rhombohedral Fe3TiHfSb2 in R3m, #160
functional: r2SCAN meta-GGA
formation enthalpy: -0.23 eV atom⁻¹

tetragonal Mg2Hg2S3Te in P4mm, #99
functional: PET-OMat-S (machine-learned potential)
lowest optical-branch frequency at the BZ center (negative for an imaginary mode): 21.16 1/cm

monoclinic CdAg2S2 in P21/c, #14
functional: vdW-DF
remark: doubtful: the gap is so narrow that the bands may be crossed or inverted
calculated E_g: 0.14 eV

monoclinic Ni6PtCoSi8 in Pm, #6, biaxially strained by -1% in the (001) plane
functional: r2SCAN meta-GGA
average volume per atom: 12.1 Å³/atom

triclinic Ga3AlIn2Se6 in P1, #1, ordered, space group P1
functional: rev-vdW-DF2
density ρ: 4.901 g/cm^3
mean nearest-neighbour distance: 2.501 Å
a-axis length: 7.745 Å
lattice parameter b: 8.606 Å
length of lattice vector c: 10.81 Å

cubic FeTa in Pm-3m, #221, tetrahedral spin order
functional: GGA-PBEsol
density of states within about 0.4 eV of the Fermi energy: 1.037 states/eV per atom
largest local magnetic moment (spin contribution): 0.986 μB

FeCoB2 in Amm2, +2% biaxial strain in the (100) plane
functional: DFT-LDA
net spin moment: 0.25 μB/atom

tetragonal MgAuPd2 in P42/mmc, #131, uniaxial [110] strain of +1%
functional: r2SCAN meta-GGA
a-axis length: 6.519 Å
length of lattice vector c: 6.020 Å
density ρ: 11.27 g/cm^3
mean nearest-neighbour distance: 2.719 Å
shortest center-to-vertex distance in the Pd coordination polyhedron: 2.685 Å
longest center-to-vertex distance in the Pd coordination polyhedron: 3.362 Å

trigonal Bi4Ga8As3Sb in P3m1, #156
functional: PET-OMAD-S (machine-learned potential)
modulus of rigidity (Hill average): 20.93 GPa
modulus of elasticity (Hill average): 54.56 GPa
c11: 74.37 GPa
c12: 35.43 GPa
c13: 24.95 GPa
c33: 98.41 GPa

rhombohedral SnGa6Pd8Ge in R3, #146
functional: GGA-PBEsol
average volume per atom: 15.1 Å³/atom

cubic GaMn2Nb in Fm-3m, #225
functional: BEEF-vdW
average volume per atom: 13.5 Å³/atom

monoclinic Ni3CoHf2Si4 in Cm, #8, shear strain of +2.25% between the [001] and [010] directions
functional: GGA-PBEsol
density of states within about 0.2 eV of the Fermi energy: 0.671 states/eV per atom
strain energy: 1.717 meV atom⁻¹
shear stress component: 1.859 GPa

Ni2Ag2Cu3Al3 in Cm
functional: EAM (force field)
bulk modulus B: 99 GPa

orthorhombic CoRu3 in Imm2, #44
functional: r2SCAN meta-GGA
bulk modulus B: 294 GPa

L12 FePd3 in Pm-3m
functional: TM
formation enthalpy: -0.09 eV atom⁻¹
experiment: formation enthalpy = -63.99 kJ/mol (high-temperature direct synthesis calorimetry)

Ce2Co2PbGeH2 in P4mm
functional: PBEsol+SOC
net spin moment: 0.04 μB/atom

orthorhombic CrTiSb in Pnma, #62
functional: HSE06 hybrid DFT
remark: doubtful
net spin moment: 0.00 μB/atom

tetragonal Rh2CrCa in P4/mmm, #123, at 9 GPa
functional: OFR2
calculated E_g: 0.00 eV

rhombohedral AlCu2Ca in R-3m, #166
functional: WC
density of states within about 0.2 eV of the Fermi energy: 0.444 states/eV per atom
Fermi velocity averaged over the Fermi surface: 7.346 10⁵ m/s

orthorhombic Sc4CaSrO8 in Amm2, #38
functional: MS-PBEl
conduction-band effective mass: 0.82 m_e

Cd5S4Se in I4/m
functional: GGA-PBEsol
modulus of rigidity (Hill average): 37.14 GPa
modulus of elasticity (Hill average): 96.64 GPa
c11: 136.3 GPa
c12: 55.68 GPa
c13: 50.98 GPa
c33: 140.2 GPa

triclinic C3H5NS2 in P-1, #2, at 3 GPa
functional: PBE0
calculated lowest direct bandgap: 4.349 eV

tetragonal Cu3Pd2 in I4/mmm, #139
functional: GGA-PBEsol
formation enthalpy: -0.10 eV atom⁻¹

La2PdAs2 in P63/mmc
functional: GGA-PBEsol
average volume per atom: 24.5 Å³/atom

cubic GaPtIrFe in F-43m, #216
functional: r²SCAN+rVV10
calculated E_g: 0.00 eV

tetragonal ordered Sn0.5Ge3.5C in I-4m2, #119, uniaxial ε_[100] = +1.5%, ε_⊥ = 0
functional: r2SCAN meta-GGA
remark: doubtful
density of states within about 0.2 eV of the Fermi energy: 0.146 states/eV per atom

rhombohedral SnZnS3 in R-3, #148
functional: rev-vdW-DF2
conduction-band effective mass: 0.12 m_e

Ba2HgAs2 in Cmc21, -1.6% biaxial strain in the (001) plane
functional: GGA-PBEsol
strain energy: 3.785 meV atom⁻¹
⟨σ_∥⟩ (tension positive): -1.184 GPa

hexagonal TlLiO in P63mc, #186
functional: DFT-LDA
remark: doubtful: it includes the strain energy of another functional's geometry
ΔE (vs. Pmmn phase): 82.52 meV atom⁻¹

Cr8Ru in I4/mmm
functional: GAM
remark: doubtful: it includes the strain energy of another functional's geometry
formation enthalpy: 0.22 eV atom⁻¹

tetragonal Zr4NiN5 in I4/m, #87
functional: r2SCAN meta-GGA
density ρ: 7.030 g/cm^3
mean nearest-neighbour distance: 2.241 Å
a-axis length: 7.168 Å
length of lattice vector c: 4.538 Å
mean distance between the nickel site and the 6 closest atoms: 2.269 Å

rhombohedral AlMo4W2Ti in R-3m, #166, R-3m-ordered, unlike-pair fraction 100%
functional: rMS-RPBEl
calculated E_g: 0.00 eV